Crystal  Symmetry  Case  experimental value  Theory  Result
intermetallic CoNiCu  P3m1, trigonal  -  -  DFT-r2SCAN  magnetic moment 0.8 μ_B/atom
ZrVS4  P2/m  -  -  r²SCAN+D3(BJ)  lattice parameter a 5.719 angstrom; unit cell dimension b 3.488 angstrom; length of lattice vector c 6.021 angstrom; theoretical density 3.738 g/cm³; average nearest-neighbor distance ⟨d$_{NN}$⟩ 2.426 angstrom; average distance from Zr to its 6 nearest neighbors 2.532 angstrom
rock-salt indium arsenide  -  -  InAs (F-43m): volume = 27.79 Å³/atom (diffraction)  r²SCAN+SOC  atomic volume 23 Å^3/atom
intermetallic Zr$_{3}$Rh$_{2}$AuAl$_{3}$  P$\bar{6}$2m, hexagonal  -  -  DFT-r2SCAN  ab-plane electron-phonon resistivity at 300 K 153.2 μΩ cm; c-axis electron-phonon resistivity at 300 K 11.78 μΩ cm; electron-phonon coupling parameter 0.248; mean free path of electrons at 300 K 13.29 nm
BC8 silicon  -  +5.4% shear deformation between [001] and [110]  -  MS-B86bl  E$_{strained}$ − E$_{unstrained}$ 11.74 meV/atom; shear stress τ 3.810 GPa
intermetallic PtCu$_{2}$Ga  P4/mmm, tetragonal  -  -  MACE-MPA-0 (machine-learned potential)  atomic volume 14 Å^3/atom
HfSnO$_{4}$ (hafnium tin oxide)  I4$_{1}$/amd, tetragonal  -  -  DFT-r2SCAN  theoretical density 7.744 g/cm³; average nearest-neighbor distance ⟨d$_{NN}$⟩ 1.962 angstrom; lattice parameter a 6.735 angstrom; length of lattice vector c 6.829 angstrom; average distance from Sn to its 4 nearest neighbors 1.937 angstrom
BaMgH2O2At2  Cm  -  -  DFT-r2SCAN  electron effective mass 0.27 m0
MgLaNS  R3m  -  -  DFT-r2SCAN  electron effective mass 0.68 m0
In3GaSe2S2  R3m  +2% biaxial strain in the (0001) plane  -  rVV10  E$_{strained}$ − E$_{unstrained}$ 5.383 meV/atom; mean in-plane stress σ$_{∥}$ (positive = tensile) 1.515 GPa
KLiSO4  F-43m  -  -  DFT-r2SCAN  ΔE$_{f}$ -2.1 eV per atom
intermetallic BaSr$_{3}$Hg$_{4}$In$_{4}$  Pm, monoclinic  -  -  DFT-r2SCAN  first-shell ⟨d⟩ at the Hg site 3.007 angstrom